Simulation summary

Task: estimate the GGA-PBE result for monoclinic WO3 in #14 (+1.6% uniaxial deformation along [001]) (remark: doubtful: the cells may differ in a second way, such as a distortion that only some of them made, so their differences needn't come from the stated change).
Answer: lattice constant a 7.628 Å, lattice constant b 7.574 Å, density 6.667 g/cm³, mean distance to the nearest neighbour 1.810 Å, shortest distance from O to its first shell of neighbours 1.772 Å and longest distance from O to its first shell of neighbours 1.978 Å
When WO3 (monoclinic, P21/c) is measured, a = 7.297, b = 7.528, c = 7.68 Å (powder, P21/n setting, XRD Rietveld refinement, on the paper's own axes). When unstrained WO3 (P21/c) is measured, the density is 7.16 g/cm³.

Q: What does GGA-PBEsol give for Ti2RuFeO6 in R3 (-2.25% uniaxial strain along [11-20])?
A: The calculated smallest direct gap is 0.625 eV.